Pd9BiSb2 [P4/mmm] | r²SCAN | volume: 16.6 Å³ per atom
Cs2TlSbCl6 [Fm-3m] | r2SCAN+rVV10 | volume: 35.1 Å³ per atom
V3SeI7 [P1] | r2SCAN+U+rVV10 | volume: 32.2 Å³ per atom
Gd2H2ICl3 [P3m1] | r2SCAN+rVV10 | volume: 21.7 Å³ per atom
Fe3Pd6Cu2 [C2/m] | r²SCAN | volume: 13.7 Å³ per atom
BaY3F11 [P-1] | r²SCAN | volume: 13.5 Å³ per atom
KCdAcBr6 [P-31c] | r2SCAN+rVV10 | volume: 36.8 Å³ per atom
NaAg2AsCl6 [R3] | r2SCAN+rVV10 | volume: 23.5 Å³ per atom
Sc2O(TeO3)2 [C2/c] | r²SCAN | volume: 15.2 Å³ per atom
W3Mo8 [C2/m] | r²SCAN | volume: 15.7 Å³ per atom
Ca4RhPd2 [R-3m] | r²SCAN | volume: 24.1 Å³ per atom
CsAgCdCl4 [P21/m] | r2SCAN+rVV10 | volume: 29.1 Å³ per atom
Nb2Rh4Zn3 [C2/m] | r²SCAN | volume: 14.5 Å³ per atom
BaBiO2(NO3) [Cm] | r²SCAN | volume: 16.6 Å³ per atom
ScNi2Ga [P63/mmc] | r²SCAN | volume: 14.3 Å³ per atom; vs experiment: ScNi2Ga (Fm-3m): volume = 13.67 Å³/atom (diffraction)
CsNa2CuBr4 [Cmcm] | r2SCAN+rVV10 | volume: 29.0 Å³ per atom
Zr6CoSi2 [P-62m] | r²SCAN | volume: 19.2 Å³ per atom
Ba2CuWO6 [I4/mmm] | r2SCAN+U | volume: 13.5 Å³ per atom; vs experiment: Ba2CuWO6 (I4/m): volume = 13.37 Å³/atom (diffraction)
CaSiF6·2H2O [P21/c] | r²SCAN | volume: 9.6 Å³ per atom
YAu2Ga2 [I4/mmm] | r²SCAN | volume: 19.7 Å³ per atom
Cs3Ba2NpSe6 [C2/m] | r2SCAN+rVV10 | volume: 37.2 Å³ per atom
Rb3NdY2S6 [C2/m] | r2SCAN+rVV10 | volume: 27.7 Å³ per atom
Sc4MgRh2Zn [R-3m] | r²SCAN | volume: 18.2 Å³ per atom
AgAlSiSe4 [I-4] | r2SCAN+rVV10 | volume: 24.9 Å³ per atom